Calculated properties

Calculations on Tl$_2$At$_3$ (I4$_1$/amd, tetragonal) with DFT-r2SCAN (remark: without LO-TO splitting) yield a highest phonon wavenumber at q = 0 (without LO–TO splitting) of 95 cm⁻¹.
With DFT-r2SCAN, we obtain for ZrAuCd2 (P4/mmm) (on the lattice of ZrAuIn2) (remark: without LO-TO splitting) a highest phonon wavenumber at q = 0 (without LO–TO splitting) of 189 cm⁻¹.
Calculations on TiFe$_2$Co$_2$Au (Imm2, orthorhombic) ((001) biaxial strain, ε = +1%) with DFT-PBEsol (remark: doubtful; without LO-TO splitting) yield a highest phonon wavenumber at q = 0 (without LO–TO splitting) of 352 cm⁻¹.
Calculations on K$_3$AgO$_2$ (Ibam, orthorhombic) with DFT-PBEsol (remark: without LO-TO splitting) yield a highest phonon wavenumber at q = 0 (without LO–TO splitting) of 439 cm⁻¹.
With PET-OMAD-S (machine-learned potential), we obtain for ordered In$_{0.4}$Al$_{0.6}$Sb (I-4m2, tetragonal) (remark: without LO-TO splitting) a highest phonon wavenumber at q = 0 (without LO–TO splitting) of 319 cm⁻¹.
With DFT-PBEsol, we obtain for Rh$_2$MnAl (P4/mmm, tetragonal) (remark: without LO-TO splitting) a highest phonon wavenumber at q = 0 (without LO–TO splitting) of 318 cm⁻¹.
Calculations on AgTaCl$_6$ (R-3, rhombohedral) with rev-vdW-DF2 (remark: without LO-TO splitting) yield a highest phonon wavenumber at q = 0 (without LO–TO splitting) of 368 cm⁻¹.
Calculations on KIrS2 (R-3m) with PET-OMat-S (machine-learned potential) (remark: without LO-TO splitting) yield a highest phonon wavenumber at q = 0 (without LO–TO splitting) of 330 cm⁻¹.
With DFT-r2SCAN, we obtain for CsYSnCl$_6$ (P312, trigonal) (remark: without LO-TO splitting) a highest phonon wavenumber at q = 0 (without LO–TO splitting) of 253 cm⁻¹.
Calculations on Mo$_2$Ni (I4/mcm, tetragonal) (at the lattice parameters of Ta$_2$Ni) with DFT-r2SCAN (remark: without LO-TO splitting) yield a highest phonon wavenumber at q = 0 (without LO–TO splitting) of 294 cm⁻¹.
With rVV10, we obtain for BiSb$_3$Te$_6$ (Cm, monoclinic) (remark: without LO-TO splitting) a highest phonon wavenumber at q = 0 (without LO–TO splitting) of 154 cm⁻¹.
Calculations on Zr4RuCu (Cmmm) (+1% biaxial strain in the (100) plane, other dimensions held) with DFT-PBEsol (remark: without LO-TO splitting) yield a highest phonon wavenumber at q = 0 (without LO–TO splitting) of 220 cm⁻¹.
With DFT-PBEsol, we obtain for BaAl$_4$GeSi$_2$ (P4/mmm, tetragonal) (remark: without LO-TO splitting) a highest phonon wavenumber at q = 0 (without LO–TO splitting) of 351 cm⁻¹.
Calculations on AuZn5 (P-62m) (-0.5% biaxial strain in the (0001) plane) with DFT-PBEsol (remark: without LO-TO splitting) yield a highest phonon wavenumber at q = 0 (without LO–TO splitting) of 205 cm⁻¹.
With PET-OMat-S+D3(BJ) (machine-learned potential), we obtain for CdI2-type SiS$_2$ (uniaxial strain ∥ [11-20]: +1%) (remark: without LO-TO splitting) a highest phonon wavenumber at q = 0 (without LO–TO splitting) of 569 cm⁻¹. Measurements on unstrained SiS2 (bulk chain structure of edge-sharing tetrahedra, Ibam) find a highest zone-centre phonon of 630 cm⁻¹ (Raman).
With DFT-PBEsol, we obtain for WZ AlAs (under 2 GPa) (remark: without LO-TO splitting) a highest phonon wavenumber at q = 0 (without LO–TO splitting) of 368 cm⁻¹. Measurements on AlAs (zinc blende, F-43m) at ambient pressure find a highest zone-centre phonon of 363 cm⁻¹ (Raman).